r2SCAN+D3(BJ) run on Y₃Ir₂Ga₉ [C2/m, #12], neutral iridium vacancy defect (VIr), 28-atom cell finished: DOS within ~0.4 eV of EF = 0.252 states/eV per atom
r2SCAN run on WRu₃Si₂ [P4/mmm, #123], germanium substituting for silicon (GeSi), 25% Ge finished: DOS within ~0.4 eV of EF = 0.407 states/eV per atom
vdW-DF-cx run on A15 Nb₃Te finished: DOS within ~0.4 eV of EF = 0.527 states/eV per atom
HSEsol run on Ru2NiCuAl2 [P4mm] finished: DOS within ~0.4 eV of EF = 0.619 states/eV per atom
vdW-DF3-opt2 run on YNbN₂ [Pnma, #62] finished: DOS within ~0.4 eV of EF = 0.277 states/eV per atom
SOGGA run on L12-ordered CoPt₃ finished: DOS within ~0.4 eV of EF = 1.370 states/eV per atom, spin polarization near EF = -45.82 %, maximum local spin moment = 1.964 Bohr magnetons [experiment: ordered moment 1.64 μB (for Co, polarized neutron diffraction)]
HSE06 run on GaB4P4Sb [Imm2], neutral B vacancy (site 3 of 4), 50-atom cell finished: DOS within ~0.4 eV of EF = 0.110 states/eV per atom
HSE06 run on Ta2Nb3C2N3 [P3m1], neutral N vacancy (site 2 of 3), 40-atom cell finished: DOS within ~0.4 eV of EF = 0.342 states/eV per atom
LDA run on HfIn₂ [P4/mmm, #123], neutral interstitial carbon atom (Cᵢ), 24-atom cell finished: DOS within ~0.4 eV of EF = 0.602 states/eV per atom
PBEsol run on PtAu₃ [Pmmm, #47], neutral gold vacancy defect (VAu) (next to 10 Au and 2 Pt), 32-atom cell finished: DOS within ~0.4 eV of EF = 0.466 states/eV per atom
PBEsol run on BaAg6In6 [C2/m], neutral Ba-on-In antisite (site 1 of 3), 26-atom cell finished: DOS within ~0.4 eV of EF = 0.362 states/eV per atom
optPBE-vdW run on Sc₄IrPt₂Zn [R3̄m, #166], lanthanum substituting for scandium (LaSc) (8-fold site), 1 in 16 finished: DOS within ~0.4 eV of EF = 0.656 states/eV per atom
LDA run on RuPdGa₂ [Fm3̄m, #225], gold substituting for ruthenium (AuRu), 1 in 8 finished: DOS within ~0.4 eV of EF = 0.495 states/eV per atom
N12 run on Zr₄AlN₃ [P6₃/mmc, #194], neutral nitrogen vacancy defect (VN) (site 1 of 2), 48-atom cell finished: DOS within ~0.4 eV of EF = 0.318 states/eV per atom
PBEsol run on HfNb₄C₃ [P6₃/mmc, #194], nitrogen substituting for carbon (NC) (site 2 of 2), 5.56% N finished: DOS within ~0.4 eV of EF = 0.578 states/eV per atom
optB88-vdW run on Sc₂Ir₆B [Fm3̄m, #225], niobium substituting for scandium (NbSc), 1 in 8 finished: DOS within ~0.4 eV of EF = 0.424 states/eV per atom